First-principles data

With r2SCAN+D4, we obtain for In3P2As (space group I-4m2, tetragonal) a polycrystalline transverse sound velocity of 2.536 km/s and a Debye temperature (elastic) of 282.9 K.
With HSE, we obtain for ordered MoS1.25Se0.75 (space group Pm, monoclinic) (Pm order with 25% unlike pairs) a calculated E_g of 1.2 eV.
With GGA-PBE, we obtain for FeTi4BSi (space group Cmc2_1, orthorhombic) a lattice parameter a of 11.82 Å, a b lattice parameter of 8.105 Å and a lattice parameter c of 7.878 Å.
Calculations on ordered Cd0.5Zn0.5Te (space group R3m, rhombohedral) (on the lattice of MnZnTe2) with DFT-LDA yield a calculated minimum direct energy gap of 0.939 eV.
With MS2, we obtain for AlCoPtNi (space group Pmmm) (remark: doubtful: it includes the strain energy of another functional's geometry) an E_form of -0.5 eV/atom.
With GGA-PBEsol, we obtain for Ga2In2P3As (space group Cm, monoclinic) (on the lattice of In2Ga2P3Sb) a calculated minimum direct energy gap of 0.219 eV.
With vdW-DF2, we obtain for Zn3As2O8 (space group C2/c, monoclinic) (on the lattice of Zn3P2O8) an effective mass of electrons of 0.34 m_e.
Calculations on SnTi2Sr3O9 (space group P4/mmm, tetragonal) (+3% biaxial strain in the (001) plane) with rigid-ion Morse (force field) yield an average volume per atom of 13 Å3/atom.
With PBE+D3(BJ), we obtain for WMoS2Te2 (space group P-6m2) an average volume per atom of 20 Å3/atom.
Calculations on ZnHgCdTe3 (space group Imm2, orthorhombic) (-1.5% biaxial strain in the (001) plane) with GGA-PBEsol (remark: doubtful: the gap is so narrow that the bands may be inverted) yield an effective mass of electrons of 0.03 m_e.
With r²SCAN, we obtain for rhombohedral potassium niobate (space group R3m, rhombohedral) (remark: without LO-TO splitting) a top zone-centre optical mode of 592 cm-1. When it is measured, the highest zone-centre phonon is 600 cm⁻¹ (A1(TO) frequency).
Calculations on Sn2TiHfO8 (space group I-42m, tetragonal) with GGA-PBEsol yield a D_calc of 7.488 g/cm³, an average nearest-neighbor distance of 1.959 Å, a lattice parameter a of 4.971 Å, a lattice parameter c of 10.62 Å and a Sn-site bond length averaged over the 4 nearest neighbours of 2.021 Å.
Calculations on FeCo (space group Pm-3m, cubic) (-1% uniaxial strain along [111]) with EAM (force field) yield an average volume per atom of 11 Å3/atom. Experimentally, unstrained FeCo (Pm-3m) has a volume of 11.66 Å³/atom (diffraction).
Calculations on K2CdZnAs2 (space group P-6m2) with HSEsol yield a calculated minimum direct energy gap of 0.342 eV.
With r²SCAN, we obtain for Sn2PbBaO6 (space group P4/mmm, tetragonal) (+1.6% uniaxial strain along [110], other dimensions held) an energy relative to the unstrained structure of 2.804 meV/atom and a uniaxial stress (+ tensile, − compressive) of 4.485 GPa.
Calculations on MoWCd2O8 (space group P2, monoclinic) (+1.2% uniaxial strain along [001]) with GGA-PBE (remark: doubtful) yield a hole eff. mass (directional harmonic avg.) of 1.897 m_e.
Calculations on Al2MnVB2 (space group Amm2, orthorhombic) with DFT-LDA (remark: doubtful: it includes the strain energy of another functional's geometry) yield an E_form of -0.5 eV/atom.
With GLLB-SC, we obtain for Si2GeO6 (space group C222, orthorhombic) (-1% biaxial strain in the (100) plane) a calculated E_g of 8.1 eV.
Calculations on Fe3Cu5 (space group Pmm2) with EAM (force field) yield a polycrystalline shear modulus in the Voigt-Reuss-Hill approximation of 38.14 GPa and a Hill-averaged Young's modulus of 104.6 GPa.
Calculations on tin carbide (space group P6_3mc, hexagonal) with r²SCAN yield an effective mass of electrons of 0.09 m_e.
Calculations on SiGe5 (space group P2_1, monoclinic) with PET-MAD-S 1.6 (machine-learned potential) yield an average volume per atom of 20 Å3/atom.
With r²SCAN, we obtain for Cu2ZnSnS3Se (space group P1) (P1 order with 42% unlike pairs) a D_calc of 4.902 g/cm³, an average nearest-neighbor distance of 2.334 Å, a lattice parameter a of 6.710 Å, a b lattice parameter of 6.717 Å and a lattice parameter c of 7.752 Å.
With SevenNet-l3i5 (machine-learned potential), we obtain for cubic tungsten(VI) oxide (-1.6% uniaxial strain along [001]) an energy relative to the unstrained structure of 7.078 meV/atom and a uniaxial stress (+ tensile, − compressive) of -10.08 GPa.
Calculations on 2H-SiC (space group P63mc) with rSCAN yield a hole eff. mass (directional harmonic avg.) of 0.688 m_e. In the lab, SiC (6H, P63mc) shows a hole mass of 1 m_e.